DFT results

GaAlSb2 (P3m1), +2% uniaxial strain along [0001] | HSE06 | theoretical bandgap energy: 0.79 eV
zircon (ZrSiO4), +2% biaxial strain in (110), no Poisson relaxation | r2SCAN-L | theoretical bandgap energy: 4.54 eV [experiment: unstrained ZrSiO4 (I41/amd): band gap 7.1 eV (estimate from synchrotron-excited luminescence spectra)]
Ga2SSe2 (I4_1md) | r2SCAN+rVV10 | theoretical bandgap energy: 2.34 eV
KAg2 (Imma) | HSE06 | theoretical bandgap energy: 0.00 eV